With LDA, we obtain for NiAs-type MnAs a cell volume per atom of 13.7 Å^3/atom. When MnAs (Pnma) is measured, the volume is 16.73 Å³/atom (diffraction).
Calculations on tetragonal BaTiO₃ in #99 (at the r2SCAN geometry) with LC-ωPBE yield a calculated band gap of 8.60 eV. In experiments on it, the band gap is 3.3 eV (perovskite, approximate).
Calculations on BaMn₂Sb₂ in #139 with r²SCAN yield an a of 4.424 Å and a c-axis length of 14.398 Å. Experimentally, it has a = 4.397, c = 14.33 Å (tetragonal ThCr2Si2-type, single crystal, 300 K, single-crystal XRD).
Calculations on α-KHF₂ with PBE+D3 yield a cell volume per atom of 13.7 Å^3/atom. Measurements on it find a volume of 13.68 Å³/atom (diffraction).
With HSEsol, we obtain for B20 RuGe a ΔEf of -0.48 eV/atom.
Calculations on B33 HfPt with PBE+D3 yield a ΔEf of -1.09 eV/atom. Experimentally, it has a formation enthalpy of -226 kJ/mol (experimental value quoted from Gachon et al.).
With revPBE+D3, we obtain for C15 NbCo₂ a cell volume per atom of 12.1 Å^3/atom. Measurements on NbCo2 (Fd-3m) find a volume of 12.95 Å³/atom (diffraction).
With r2SCAN+U, we obtain for corundum-type V₂O₃ a bulk modulus B0 of 216 GPa. Measurements on it find a bulk modulus of 171 GPa (karelianite, isothermal, pressure derivative assumed 4, high-pressure XRD).
Calculations on γ-Ge₃N₄ with HSE yield a calculated band gap of 3.48 eV.
Calculations on hauerite (MnS₂) in #205 with r²SCAN yield a stiffness matrix element C33 of 122 GPa, a stiffness matrix element C44 of 37.6 GPa and a stiffness matrix element C66 of 37.6 GPa.
With r²SCAN, we obtain for rock salt SrS a binding energy per atom relative to free atoms of 4.84 eV/atom. In experiments on it, the cohesive energy is 910 kJ/mol (heats of formation).
Calculations on cotunnite-type PbBr₂ in #62 with HSE yield a calculated band gap of 4.00 eV. Experiment gives it an optical gap of 3.97 eV (8 K, polarized reflectance).